According to PET-MAD-S 1.6 (machine-learned potential), Hf3Al3C5 (space group P63/mmc) has a cell volume per atom of 11.9 Å³ per atom. At the PET-OMat-S (machine-learned potential) level, V2CN (space group P4/mmm, No. 123) shows a cell volume per atom of 8.9 Å³ per atom. According to PET-OMat-S (machine-learned potential), delta-H4NBr has a cell volume per atom of 11.1 Å³ per atom. As measured, it has a volume of 10.67 Å³/atom (diffraction). At the LDA level, WReS4 (space group P21/m, No. 11) (at 3 GPa) shows a cell volume per atom of 16.3 Å³ per atom. At the PBEsol level, ordered Ta0.5Nb0.5Bi (space group Pc, No. 7) shows a cell volume per atom of 22.4 Å³ per atom. At the PBE level, HoNi6In6 (space group P6/mmm) shows a cell volume per atom of 16.8 Å³ per atom. According to PET-OMAD-S (machine-learned potential), germanium nitride (space group I-43d, No. 220) has a cell volume per atom of 11.3 Å³ per atom. At the PBEsol level, Mo3TlTe3 (space group P63/m, No. 176) (-0.75% uniaxial strain along [11-20]) shows a cell volume per atom of 24.8 Å³ per atom. In the lab, unstrained Mo3TlTe3 (P63/m) shows a volume of 25.20 Å³/atom (diffraction). At the MACE-MPA-0 (machine-learned potential) level, Ti2C (space group R-3m) shows a cell volume per atom of 13.2 Å³ per atom. According to r2SCAN, ZnReN2 (space group P63/mmc) has a cell volume per atom of 10.5 Å³ per atom. At the SevenNet-l3i5+D3(BJ) (machine-learned potential) level, Hf3PtS8 (space group P2/m, No. 10) shows a cell volume per atom of 20.7 Å³ per atom. According to PET-OMat-S (machine-learned potential), MnPt3 (space group P4/mmm) (remark: not the ground state) has a cell volume per atom of 15.1 Å³ per atom. Measurements on MnPt3 (Pm-3m) find a volume of 14.83 Å³/atom (diffraction). At the PET-MAD-S 1.6 (machine-learned potential) level, Na2LiSc3S6 (space group P2/m) shows a cell volume per atom of 18.4 Å³ per atom. According to PBE+D3(BJ), LaNaOS (space group P4/nmm) has a cell volume per atom of 19.5 Å³ per atom. At the r2SCAN level, barium (space group I4/mmm, No. 139) shows a cell volume per atom of 64.8 Å³ per atom. Measurements on Ba (Im-3m) find a volume of 63.44 Å³/atom (300 K, diffraction). At the rigid-ion Morse (force field) level, ordered Ba0.5Sr0.5TiO3 (space group P4/mmm, No. 123) (+1.5% biaxial strain in the (001) plane) shows a cell volume per atom of 12.6 Å³ per atom.